Calculated properties

* hafnium telluride (Hf$_{2}$Te) (space group P6$_{3}$/mmc, #194), (0001)-oriented surface: r2SCAN+rVV10 E$_{vac}$ − E$_{F}$ 4.86 eV
* A-site-ordered perovskite CaCu$_{3}$Ti$_{4}$O$_{12}$, element: Cu: harmonic phonons (r2SCAN+U, with PBEsol+U's Born charges) minimum Γ-point optical phonon frequency using r2SCAN with a Hubbard U correction (imaginary modes negative) 109 1/cm, max. phonon frequency at q = 0 (r2SCAN+U, without NAC) 738 1/cm, minimum phonon frequency over cell-doubling q-points calculated with r2SCAN+U (negative values indicate imaginary modes) 111 1/cm, imaginary soft-mode frequency from r2SCAN with a Hubbard U correction (most negative value, 0 if none) 0 1/cm, upper limit of the r²SCAN+U phonon spectrum 769 1/cm, centroid of the r2SCAN+U phonon DOS 360 1/cm; vs experimental value: highest zone-centre phonon 761 cm⁻¹ (powder, Raman scattering at room temperature)
* manganese platinum selenide (MnPt$_{2}$Se$_{6}$) (space group C2/m, #12): HSE calculated minimum direct band gap 0.70 eV, calculated SOC-corrected band gap 0.62 eV
* Ag2Ga2TeSe3 (space group C2), temperature: 300: HSE κ$_{L}$ along c at 300 K (HSE06, phonon BTE) 1.23 W/mK
* calcium cadmium oxide (Ca$_{3}$CdO$_{4}$) (space group Imm2, #44), (010)-oriented surface: r²SCAN γ$_{surf}$ 0.69 J/m2
* intermetallic Ag$_{8}$Cd (411) (space group I4/mmm, #139): r²SCAN γ$_{surf}$ 0.98 J/m2
* α-Bi$_{5}$O$_{7}$I: r²SCAN shear modulus G 21 GPa, Young's modulus 49 GPa
* La$_{2}$SiN$_{3}$ (space group Cmce, #64): Boltzmann equation in the hybrid HSE06 (remark: without scattering by electrons; metallic, and in good metals electrons carry most of the heat; the lattice part leaves out scattering by electrons, so may be too high) lattice thermal conductivity anisotropy ratio κ$_{max}$/κ$_{min}$ at 300 K (BTE, HSE06) 1.86, smallest principal value of the HSE06 BTE lattice thermal conductivity tensor at 300 K 1.18 W/mK, κ$_{l}$,avg (HSE06, T = 300 K) 1.53 W/mK
* Mg$_{5}$Te$_{4}$S (space group I$\bar{4}$, #82), temperature: 900, bands: hse06, doping: 20: r2SCAN's bands fitted to HSE06's (with spin-orbit coupling) HSE06+SOC band gap of the bands used (negative for band overlap) 3.05 eV
* intermetallic WMo (space group Fd$\bar{3}$m, #227): r²SCAN shear modulus G 145 GPa, Young's modulus 375 GPa
* copper niobium oxide (CuNb$_{2}$O$_{6}$) (space group Pbcn, #60): r2SCAN+U with independent particles and r2SCAN+U's gap variation of the optical absorption onset with polarisation 0.09 eV, electronic contribution to the relative permittivity at the independent-particle level 5.80, abs. coeff. (589 nm) 0.00 per μm, photovoltaic efficiency limit for an absorber thickness of 30 nm 2.62 %
* Ca$_{3}$Fe$_{2}$Zr$_{2}$SiO$_{12}$ (space group I4$_{1}$/acd, #142): HSE calculated minimum direct band gap 4.37 eV
* magnesium vanadium oxide (Mg$_{3}$V$_{2}$O$_{8}$) (space group Cmce, #64): Meep, on r2SCAN+U with the gap of HSE06 wire-grid ER (248 nm) 3.1 dB, optical transmittance of the wire grid at a wavelength of 248 nm 91 %
* calcium copper phosphide (CaCu$_{4}$P$_{2}$) (space group P2$_{1}$/c, #14), (20$\bar{1}$)-oriented surface: r²SCAN E$_{vac}$ − E$_{F}$ 4.23 eV
* hafnium titanium carbide (Hf$_{3}$TiC$_{4}$) (space group R$\bar{3}$m, #166): r²SCAN shear modulus G 190 GPa, Young's modulus 454 GPa
* intermetallic GdNiAl (space group P$\bar{6}$2m, #189): Meep, on r2SCAN ER of the wire-grid polarizer (WGP) at 365 nm 27.4 dB, transmittance of the wire-grid polariser at a wavelength of 365 nm 66 %
* potassium tantalum tungsten oxide (KTaWO$_{6}$) (space group Ima2, #46): r²SCAN incompressibility 91 GPa
* mercury beryllium telluride (Hg$_{2}$BeTe$_{3}$) (space group Cmc2$_{1}$, #36): r2SCAN+rVV10 κ$_{ph}$,a (300 K, r2SCAN BTE) 0.64 W/mK, lattice contribution to the thermal conductivity along b at 300 K (Boltzmann transport, r2SCAN meta-GGA) 0.73 W/mK, κ$_{L}$,c(300 K) from DFT (r2SCAN) + phonon BTE 0.78 W/mK, phonon mean free path at 50% cumulative lattice thermal conductivity at 300 K (BTE, r2SCAN) 58.1 nm, directionally averaged lattice thermal conductivity κ$_{l}$ at 300 K for a monoisotopic composition (Peierls–Boltzmann equation, r2SCAN) 0.72 W/mK, four-phonon contribution to the total scattering rate of heat-carrying phonons at 300 K (BTE, r2SCAN) 31.5 %
* In$_{3}$AsS$_{3}$ (010) (space group Cm, #8): r2SCAN+rVV10 γ$_{surf}$ 0.56 J/m2
* calcium indium nitride (Ca$_{2}$InN) (space group Cmcm, #63): r²SCAN relative spread of the superconducting gap Δ$_{k}$ across the Fermi surface in r2SCAN 118 %, r2SCAN superconducting coherence length in the clean limit 116 nm, λ$_{L}$ (clean limit, r2SCAN) 95 nm, r2SCAN-calculated λ × mean-squared phonon energy 127 meV², ω$_{log}$ (r2SCAN) 6.0 meV
* intermetallic MnNi$_{3}$Ga (space group Cmmm, #65), double counting: fixed, bands: r2scan, kelvin: 600, wavelength: 5000: r2SCAN+DMFT at 600 K with a fixed double counting calculated paramagnetic-state gap in the dynamical mean-field theory calculation of optical properties 0.0 eV, 5000 nm optical reflectivity within DMFT 82 %, optical absorption coefficient α at λ = 5000 nm (DMFT) 25.9 per μm, DMFT optical conductivity integrated up to 0.5 eV, normalized to the band-structure value 91 %, share of incident solar energy absorbed by a flat surface in DMFT 35.7 %, daylight transmittance of a 10 nm film of the metal from dynamical mean-field theory 24 %
* CaGa$_{2}$Sb$_{2}$O$_{7}$ (space group R32, #155): ensemble Monte Carlo (on r2SCAN's valleys corrected by HSE06) (remark: with couplings borrowed from higher states, still rising where the simulation ends) peak electron drift velocity 0.58 10⁷ cm/s
* TaTe5 (space group Cmcm): r²SCAN v$_{F}$ (rms) 5.62 10⁵ m/s, average in-plane plasma frequency (r2SCAN) 4.34 eV
* neodymium platinum oxide (Nd$_{2}$Pt$_{2}$O$_{7}$) (space group Fd$\bar{3}$m, #227): HSE (remark: 4f moments left out) net magnetic moment μ 0.00 Bohr magnetons per atom
* strontium rhodium silicide (SrRh$_{4}$Si$_{3}$) (space group P4/mmm, #123): r²SCAN v$_{F}$ (rms) 5.84 10⁵ m/s, a-axis plasma energy ħω_p 4.24 eV, plasma frequency along the b axis 4.24 eV, c-axis plasma energy ħω_p 4.32 eV
* potassium selenide (K$_{3}$Se$_{5}$) (space group P1, #1): HSE calculated electronic band gap 1.63 eV
* copper iron oxide (CuFeO$_{3}$) (space group R$\bar{3}$, #148): r2SCAN+U with the gap of HSE06, with independent particles Im(ñ) of the film at 193 nm 1.41, film refractive index at 193 nm 1.37
* NiAs$_{2}$O$_{4}$ (space group P4$_{2}$/mbc, #135): Boltzmann equation in r2SCAN+U (remark: without scattering by spins) κ$_{lat}$ anisotropy ratio (max/min) at 300 K from BTE calculations using r2SCAN with a Hubbard U correction 1.83, lowest directional κ$_{L}$ at 300 K (r2SCAN+U, phonon BTE) 5.37 W/mK, directionally averaged κ$_{L}$ at 300 K (BTE, r2SCAN+U) 6.86 W/mK, κ$_{l}$,avg at T = 300 K and grain size d = 20 nm from r²SCAN+U 2.77 W/mK
* Na$_{5}$Tm$_{4}$Si$_{4}$O$_{16}$F (space group I$\bar{4}$, #82): the Bethe-Salpeter equation for an X-ray absorption spectrum (on r2SCAN's bands) (remark: at one of O's 4 sites) BSE-calculated cross-section σ at the first peak of the oxygen K-edge NEXAFS spectrum 1.80 Mb
* sodium copper iron oxide (Na$_{4}$Cu$_{3}$FeO$_{8}$) (space group R$\bar{3}$m, #166): r2SCANh volume per atom 10.0 Å3/atom
* K4Fe2O5 (space group P21/c): Meep, on r2SCAN with the gap of HSE06 ER of the wire-grid polarizer (WGP) at 248 nm 7.7 dB, transmittance of the wire-grid polariser at a wavelength of 248 nm 75 %
* Li$_{2}$HgSiTe$_{4}$ (space group I$\bar{4}$2m, #121): r²SCAN incompressibility 29 GPa